{"formula": "Cd4IrAuIn2", "sg": "#187", "xc": "DFT (LDA)", "density of states within about 0.2 eV of the Fermi level [states/eV per atom]": 0.250}
{"formula": "Pb3Cl4Br2", "sg": "#164", "xc": "MS2", "theoretical band gap [eV]": 3.24}
{"formula": "Sn4SSe2Te", "sg": "#160", "xc": "PET-MAD-S 1.6 (machine-learned potential)", "formation energy [eV/atom]": -0.38}
{"formula": "Y2Mo2O7 pyrochlore", "experimental value": "volume = 12.17 Å³/atom (diffraction)", "xc": "SevenNet-l3i5 (machine-learned potential)", "volume [Å³/atom]": 12.9}
{"formula": "KAgHgS2", "sg": "#12", "case": "(010) biaxial strain, ε = +3%", "xc": "DFT-PBEsol", "theoretical band gap [eV]": 0.32}
{"formula": "CoPt4Cu3", "sg": "#156", "xc": "DFT-PBEsol", "density of states within about 0.2 eV of the Fermi level [states/eV per atom]": 0.681, "spin polarisation near the Fermi level [%]": -36.93, "largest spin moment on one atom [μB]": 1.936}
{"formula": "InGa2AlSb4", "sg": "#82", "xc": "DFT-HSE06", "formation energy [eV/atom]": -0.25}
{"formula": "B2 BaS", "case": "at 3 GPa", "xc": "DFT-PBEsol", "mean electron effective mass [m_e]": 0.32}